| formula | symmetry | system | method | remark | result | measured |
|---|---|---|---|---|---|---|
| Pt2NiCuAl6 | P3m1 | - | HSE06 | - | D(E) averaged from about 0.2 eV below to about 0.2 eV above EF 0.163 states/eV per atom | - |
| Fe2CoPtNi2 | P4mm | - | PBEsol | - | D(E) averaged from about 0.2 eV below to about 0.2 eV above EF 0.966 states/eV per atom; degree of spin polarisation around EF -60.39 %; largest single-site spin moment (m_max) 2.669 μB; E_MAE (easy axis > 0) 0.339 meV/atom; uniaxial magnetocrystalline anisotropy constant Ku (positive for easy axis) 4.681 MJ/m³; element-resolved orbital moment for the most magnetic element 0.058 μB | - |
| MnRh2In | P4/mmm | +2% biaxial strain in the (001) plane, other dimensions held | PBEsol | without LO-TO splitting | ω_max(Γ) 233 cm⁻¹ | - |
| monoclinic Bi4S2TeSeCl4 | Cm, No. 8 | - | rev-vdW-DF2 | - | effective mass of electrons 0.55 m₀ | - |
| Ca2ScBiO6 | R-3 | - | r2SCAN | - | harmonic average of the effective mass of holes over crystal directions 1.396 m₀ | - |
| Pt3SnSb2 | Cmcm | - | r²SCAN+rVV10+SOC | - | D(E) averaged from about 0.4 eV below to about 0.4 eV above EF 0.411 states/eV per atom | - |
| CuRhF6 | P-3 | - | r2SCAN | doubtful: the run may have ended in a false, metastable or unconverged electronic or spin state | ρ_calc 5.059 g cm⁻³; average nearest-neighbor distance ⟨dNN⟩ 1.924 Å; lattice constant a 4.873 Å; unit-cell edge length c 13.43 Å | - |
| Mn16AlGe12 | Cm | - | PBE | - | ΔEf 0.03 eV per atom | - |
| monoclinic HfTaW2C4 | C2/m, No. 12 | +1.6% isotropic strain within the (001) plane | OFR2 | - | volume per atom 11.3 Å^3/atom | - |
| orthorhombic C16H8Se3 | P212121, No. 19 | - | SevenNet-l3i5+D3(BJ) (machine-learned potential) | - | ΔEf 0.11 eV per atom | - |
| orthorhombic V11Co | Immm, No. 71 | uniaxial strain ∥ [001]: +2.4% | r2SCAN | - | maximum first-shell V–neighbour separation r_max 2.601 Å; mean ε_trans -1.032 % | - |
| cubic LaPd3B | Pm-3m, No. 221 | - | PBEsol | doubtful | ρ_calc 9.478 g cm⁻³; average nearest-neighbor distance ⟨dNN⟩ 2.354 Å; lattice constant a 4.347 Å; average distance from the La site to its 12 nearest neighbors 3.074 Å | a = 4.229 Å (diffraction) |
| monoclinic K2Cd2STeSe | Cm, No. 8 | -1.5% isotropic strain within the (001) plane | PBE0 | - | computed lowest direct bandgap 2.823 eV | - |
| orthorhombic CZGeS | Ama2, No. 40 | - | PET-MAD-S 1.6 (machine-learned potential) | - | vt (polycrystal) 2.724 km s⁻¹; elastic-constant Debye temperature TD 342.6 K | Cu2ZnGeS4 (I-42m): Debye temperature 340 K (polycrystal, from elastic constants, from ultrasonic pulse-echo speeds of sound) |
| MoCoSi | Pnma | - | LDA | - | D(E) averaged from about 0.4 eV below to about 0.4 eV above EF 0.840 states/eV per atom | - |
| tetragonal ordered MgS0.5Te0.5 | P-4m2, No. 115 | - | SevenNet-l3i5 (machine-learned potential) | - | E − E(I-42d ordering) 12.39 meV/atom | - |
| tetragonal carbon dioxide | P42/mnm, No. 136 | - | HSE06+D3 | - | computed band gap Eg 8.33 eV | - |
| B2 NiHf | Pm-3m | - | r2SCAN | - | computed band gap Eg 0.00 eV | - |
| rhombohedral BiInTe3 | R3m, No. 160 | - | HISS+SOC | - | effective mass of electrons 0.19 m₀ | - |
| tetragonal Cu4S3 | I41/amd, No. 141 | - | PET-OMat-S (machine-learned potential) | - | ΔEf -0.08 eV per atom | - |
| monoclinic Fe4Pt3Ag2 | C2/m, No. 12 | - | BEEF-vdW | - | D(E) averaged from about 0.2 eV below to about 0.2 eV above EF 0.727 states/eV per atom; degree of spin polarisation around EF -59.69 %; largest single-site spin moment (m_max) 2.901 μB | - |
| monoclinic K6Fe2O5 | Cm, No. 8 | uniaxial strain ∥ [001]: -0.8% | PBEsol | - | net spin moment 0.00 μ_B/atom | - |
| tetragonal TaAg8 | I4/mmm, No. 139 | -0.8% isotropic strain within the (001) plane | PET-OMat-S (machine-learned potential) | - | volume per atom 17.8 Å^3/atom | - |
| monoclinic C6H6N2OS2 | P21, No. 4 | under an applied pressure of 2 GPa | vdW-DF | - | computed lowest direct bandgap 1.488 eV | - |